DFT results

compound; space group; system; experiment; functional; remark; computed band gap [eV]
Ti2VO5; Cmcm, No. 63; -; -; HSE; -; 0.86
Hg4BeSe5; I-4, No. 82; -; -; HSE06+D3; -; 0.70
Hg4MnTe4Se; I-4; -; -; HSE; -; 0.63
ordered Hf0.125Ti0.875O2; Imm2, No. 44; no spin; -; r2SCANh; -; 3.25
perovskite HoScO3; -; -; HoScO3 (Pnma): optical gap 5.95 eV (extrapolated as a direct gap, at an unstated temperature, by spectroscopic ellipsometry, on a film); HSE; 4f levels left out; 6.40
Ba2Cu2HfS5; C2/m, No. 12; -; -; r2SCANh; -; 1.01
Ti7Re(CO3)16; P-1, No. 2; -; -; HSE; -; 1.82
PbZrO3; Pbam, No. 55; -; -; r²SCAN; -; 3.27